Simulation summary

TiVRu2 in Fm-3m
functional: r2SCAN
V/N: 14 A^3/atom

Zn4Te3Se in P-43m
functional: vdW-DF-cx
V/N: 28 A^3/atom

TaHf3B8 in P6/mmm
functional: PET-OMAD-S (machine-learned potential)
Debye temperature ΘD from the average sound velocity: 648.2 K

CaZn3O4 in P-43m
functional: rigid-ion Morse (force field)
bulk modulus B: 124 GPa

Al2CaC2 in P-3m1
functional: SevenNet-l3i5 (machine-learned potential)
arithmetic mean of the Voigt and Reuss shear moduli: 89.86 GPa
E_VRH: 215.2 GPa
elastic modulus C11: 269.6 GPa
elastic modulus C12: 59.74 GPa
elastic modulus C13: 46.46 GPa
elastic modulus C33: 227.5 GPa

hcp magnesium in P63/mmc, under an applied pressure of 2 GPa
functional: PBEsol
remark: without LO-TO splitting
maximum zone-center phonon frequency (no LO-TO splitting): 274 cm⁻¹
lab value: Mg (hcp, P63/mmc) at ambient pressure: highest zone-centre phonon = 7.23 THz (290 K, Γ3+ mode, from force-constant fit to measured phonon data)

marcasite-type RuAs2 in Pnnm, -1.5% biaxial strain in the (100) plane
functional: PBEsol
V/N: 16 A^3/atom
lab value: unstrained RuAs2 (Pnnm): volume = 16.61 Å³/atom (diffraction)

AlBN2 in P-4m2
functional: PBE
V/N: 8 A^3/atom

Ag3Cu3Sn2 in P-6m2
functional: PBE
ΔHf: 0.1 eV atom⁻¹

BiSc4Sb3 in Pm-3m
functional: PBEsol
mass per unit volume: 6.276 g cm⁻³
mean nearest-neighbour (NN) spacing: 2.922 Å
length of lattice vector a: 5.843 Å
average distance between Sb and its 6 nearest neighbours: 2.922 Å
average distance between Bi and its 6 nearest neighbours: 2.922 Å

BN (boron nitride) in F-43m, (110)-plane biaxial strain: +2%
functional: PET-OMat-S (machine-learned potential)
strain energy Es: 13.81 meV per atom
average in-plane normal stress (+ tensile, − compressive): 18.00 GPa

Nb2Ta in Fd-3m
functional: WC
V/N: 18 A^3/atom

C15 Mo2Zr in Fd-3m, under an applied pressure of 10 GPa
functional: vdW-DF-C09
density of electronic states g(E) within roughly 0.2 eV on either side of the Fermi level: 0.529 states/eV per atom

K2Te in Fm-3m, +2% biaxial strain in the (001) plane, other dimensions held
functional: HSE06
calculated Eg (direct): 2.835 eV

Na4HCl3 in Pm-3m
functional: PBEsol
remark: doubtful
direction-averaged hole mass mh (harmonic mean): 4.128 mₑ

PtMo2Nb in P42/mmc
functional: PET-MAD-S 1.6 (machine-learned potential)
arithmetic mean of the Voigt and Reuss shear moduli: 67.92 GPa
E_VRH: 183.7 GPa
elastic modulus C11: 367.8 GPa
elastic modulus C12: 121.6 GPa
elastic modulus C13: 134.1 GPa
elastic modulus C33: 347.4 GPa

half-Heusler SnPdHf
functional: LDA
average electron effective mass: 0.50 mₑ

GaBSb2 in P-4m2
functional: PBEsol
mass per unit volume: 5.888 g cm⁻³
mean nearest-neighbour (NN) spacing: 2.405 Å
length of lattice vector a: 3.975 Å
c-axis lattice parameter: 5.784 Å
mean distance between the boron site and the 4 closest atoms: 2.346 Å

Y4SbP3 in Pm-3m
functional: HSE06
calculated energy gap: 0.0 eV

MoTa in Pm-3m
functional: PBE
density of electronic states g(E) within roughly 0.2 eV on either side of the Fermi level: 0.638 states/eV per atom
mean magnitude of the group velocity on the Fermi surface: 7.461 10⁵ m/s
Drude plasma energy ħω_p averaged over directions: 7.856 eV
product of resistivity and electron mean free path, averaged over directions: 6.948 10⁻¹⁶ Ω m²

Mg2BaSb2 in P-3m1
functional: LDA
V/N: 31 A^3/atom
lab value: volume = 31.92 Å³/atom (diffraction)

CsCl-type ruthenium aluminide, under an applied pressure of 10 GPa
functional: WC
density of electronic states g(E) within roughly 0.2 eV on either side of the Fermi level: 0.750 states/eV per atom
mean magnitude of the group velocity on the Fermi surface: 5.823 10⁵ m/s

A15 V3Ge in Pm-3n
functional: TPSS
density of electronic states g(E) within roughly 0.2 eV on either side of the Fermi level: 1.461 states/eV per atom

cubic gallium phosphide
functional: r2SCAN
direction-averaged hole mass mh (harmonic mean): 0.224 mₑ
lab value: hole mass = 0.6 m_e (cubic)